[MACE-MPA-0 (machine-learned potential)] AlInO3 (space group Cm, monoclinic) (remark: without LO-TO splitting): highest zone-center phonon frequency = 690 cm-1
[PBE] CuAu-ordered In0.5Ga0.5Sb (remark: without LO-TO splitting): highest zone-center phonon frequency = 189 cm-1
[MACE-MPA-0 (machine-learned potential)] Al3InN4 (space group I4/mmm) (remark: without LO-TO splitting): highest zone-center phonon frequency = 671 cm-1
[PBE] AlIn5Sb6 (space group Cm, monoclinic) (remark: without LO-TO splitting): highest zone-center phonon frequency = 282 cm-1
[LDA] MoN (space group P63/mmc, hexagonal), (0001)-plane biaxial strain: +2%, cell clamped out of plane (remark: without LO-TO splitting): highest zone-center phonon frequency = 589 cm-1
[PBEsol] ReNiP (space group F-43m) (remark: doubtful: differences from other cells or methods may come from unequal k-meshes, smearings or other settings; without LO-TO splitting): highest zone-center phonon frequency = 247 cm-1
[PBE] LiGa3 (space group Pm-3m, cubic), (111)-plane biaxial strain: -2.4%, cell clamped out of plane (remark: without LO-TO splitting): highest zone-center phonon frequency = 327 cm-1
[PET-OMat-S (machine-learned potential)] MgCaH4 (space group P21/m, monoclinic), -2.25% equibiaxial strain in (010) (remark: without LO-TO splitting): highest zone-center phonon frequency = 1370 cm-1
[MACE-MPA-0 (machine-learned potential)] CuO (space group P42/mmc, tetragonal) (remark: without LO-TO splitting): highest zone-center phonon frequency = 459 cm-1; vs observed: CuO (monoclinic (tenorite), C2/c): highest zone-centre phonon = 625 cm⁻¹ (powder, 300 K, Raman spectroscopy)
[PET-MAD-S 1.6 (machine-learned potential)] Co2NI (space group P-4m2) (remark: without LO-TO splitting): highest zone-center phonon frequency = 558 cm-1
[PET-OMat-S (machine-learned potential)] Fe4Co3Pd (space group P4/mmm) (remark: without LO-TO splitting): highest zone-center phonon frequency = 279 cm-1
[GFN1-xTB (tight binding)] B4NP3 (space group R3m, rhombohedral) (remark: without LO-TO splitting): highest zone-center phonon frequency = 933 cm-1